First-principles data

With DD-RSH-CAM, we obtain for Ga<sub>3</sub>Al<sub>2</sub>B<sub>3</sub>P<sub>8</sub> (No. 16) a theoretical widest gap near the Fermi level of 1.558 eV and a theoretical gap between filled and empty levels of 1.558 eV.

Calculations on CsNa<sub>2</sub>As (No. 59) with BLYP yield a theoretical widest gap near the Fermi level of 0.223 eV and a theoretical gap between filled and empty levels of 0.223 eV.

Calculations on the neutral Te vacancy (V<sub>Te</sub>) (next to 3 Cd and 1 Mg) in Mg<sub>3</sub>Cd<sub>3</sub>S<sub>4</sub>Te<sub>2</sub> (No. 8) (36 atoms/cell) with HSE yield a theoretical widest gap near the Fermi level of 1.899 eV and a theoretical gap between filled and empty levels of 1.899 eV.

With HSE, we obtain for substitutional P on the O site (P<sub>O</sub>) (next to 2 Sn) in Ruddlesden-Popper barium orthostannate (No. 139) (1-in-20 replacement) a theoretical widest gap near the Fermi level of 1.504 eV, a theoretical gap between filled and empty levels of 1.378 eV, a net spin moment of the cell of 1 μB and a largest spin moment on one atom of 0.472 μB.

With MN12-SX, we obtain for half-Heusler NbIrGe a theoretical widest gap near the Fermi level of 1.540 eV and a theoretical gap between filled and empty levels of 1.540 eV.

Calculations on substitutional Sn on the Ge site (Sn<sub>Ge</sub>) in Sr<sub>3</sub>GeO<sub>5</sub> (No. 140) (1-in-4 replacement) with HSE yield a theoretical widest gap near the Fermi level of 3.644 eV and a theoretical gap between filled and empty levels of 3.644 eV.

Calculations on I substituting for Se (site 1 of 4) in In3Se2S (P3m1) (1 in 12) with HSE06+D3(BJ) yield a theoretical widest gap near the Fermi level of 1.066 eV and a theoretical gap between filled and empty levels of 0.000 eV.

With rMGGAC, we obtain for bismuth oxytelluride (Bi<sub>2</sub>O<sub>2</sub>Te) (No. 139) a theoretical widest gap near the Fermi level of 0.409 eV and a theoretical gap between filled and empty levels of 0.409 eV.

Calculations on substitutional Si on the O site (Si<sub>O</sub>) (site 3 of 4) in yttrium indium oxide (YInO<sub>3</sub>) (No. 185) (1-in-18 replacement) with HSEsol yield a theoretical widest gap near the Fermi level of 1.897 eV and a theoretical gap between filled and empty levels of 0.000 eV. Measurements on undoped YInO3 (P63cm) find a band gap of 3.8 eV (powder, diffuse reflectance edge).

Calculations on a neutral P-on-As antisite (site 1 of 5) in InGa6P2As5 (Imm2) (28-atom cell) with r²SCAN yield a theoretical widest gap near the Fermi level of 1.041 eV and a theoretical gap between filled and empty levels of 1.041 eV.

Calculations on substitutional Pd on the Pt site (Pd<sub>Pt</sub>) (site 1 of 3) in BaPt<sub>2</sub>P<sub>3</sub> (No. 14) (1-in-8 replacement) with TPSSh yield a theoretical widest gap near the Fermi level of 0.495 eV and a theoretical gap between filled and empty levels of 0.495 eV.

Calculations on the neutral O vacancy (V<sub>O</sub>) (site 2 of 4) in Ba<sub>2</sub>YB<sub>2</sub>O<sub>6</sub>Cl (No. 11) (48 atoms/cell) with HSE yield a theoretical widest gap near the Fermi level of 3.326 eV and a theoretical gap between filled and empty levels of 3.326 eV.

With HSE, we obtain for neutral Cu at an interstitial site (Cu<sub>i</sub>) in BaInVF<sub>6</sub> (No. 156) (27 atoms/cell) (remark: doubtful) a theoretical widest gap near the Fermi level of 2.021 eV.

Calculations on substitutional In on the Hg site (In<sub>Hg</sub>) in HgMgSeTe (No. 160) (1-in-7 replacement) with r²SCAN yield a theoretical widest gap near the Fermi level of 0.256 eV and a theoretical gap between filled and empty levels of 0.000 eV.

Calculations on a neutral Y-on-Na antisite in NaYCoWO6 (P21) (40-atom cell) with HSE (remark: doubtful) yield a theoretical widest gap near the Fermi level of 2.293 eV and a theoretical gap between filled and empty levels of 0.283 eV.

With HSE, we obtain for substitutional S on the O site (S<sub>O</sub>) (site 1 of 2) in MgY<sub>2</sub>HfO<sub>6</sub> (No. 146) (1-in-24 replacement) a theoretical widest gap near the Fermi level of 5.583 eV and a theoretical gap between filled and empty levels of 5.583 eV.

With HSEsol, we obtain for Y2CrMnO6 (P21/c) (remark: not the ground state) a theoretical widest gap near the Fermi level of 2.216 eV, a theoretical gap between filled and empty levels of 2.216 eV and a largest spin moment on one atom of 3.458 μB.

Calculations on GaAl<sub>3</sub>B<sub>4</sub>CN<sub>7</sub> (No. 1) (closely spaced dopants) with HISS (remark: doubtful: the cells may differ in a second way, such as a distortion that only some of them made, so their differences needn't come from the stated change) yield a theoretical widest gap near the Fermi level of 4.447 eV and a theoretical gap between filled and empty levels of 4.447 eV.

Calculations on a freestanding sheet of ordered Zr<sub>0.25</sub>Ti<sub>0.75</sub>Se<sub>2</sub> with HSE yield a theoretical widest gap near the Fermi level of 0.374 eV and a theoretical gap between filled and empty levels of 0.374 eV.

With r2SCAN+SOC, we obtain for a neutral As antisite on the Al site (As<sub>Al</sub>) in In<sub>3</sub>AlAs<sub>3</sub>Sb (No. 6) (32 atoms/cell) a theoretical widest gap near the Fermi level of 0.473 eV and a theoretical gap between filled and empty levels of 0.473 eV.

With HSE, we obtain for substitutional Si on the P site (Si<sub>P</sub>) in In<sub>2</sub>GaPAs<sub>2</sub> (No. 1) (1-in-6 replacement) a theoretical widest gap near the Fermi level of 0.802 eV and a theoretical gap between filled and empty levels of 0.000 eV.

Calculations on hexagonal zinc indium sulfide (No. 164) with DFT-LDA yield a theoretical widest gap near the Fermi level of 0.275 eV and a theoretical gap between filled and empty levels of 0.275 eV. Measurements on ZnIn2S4 (phase not stated) find a band gap of 2.6 eV (single crystal, photoelectric measurements).

With DD-RSH-CAM, we obtain for substitutional Ge on the Al site (Ge<sub>Al</sub>) in Ca<sub>3</sub>Al<sub>3</sub>Si<sub>2</sub>NbO<sub>14</sub> (No. 150) (1-in-6 replacement) a theoretical widest gap near the Fermi level of 5.082 eV, a theoretical gap between filled and empty levels of 0.350 eV, a net spin moment of the cell of 1 μB and a largest spin moment on one atom of 0.262 μB.

Calculations on a neutral Al antisite on the P site (Al<sub>P</sub>) in GaAlPAs (No. 156) (36 atoms/cell) with DSH (remark: doubtful) yield a theoretical widest gap near the Fermi level of 0.719 eV and a net spin moment of the cell of 2 μB.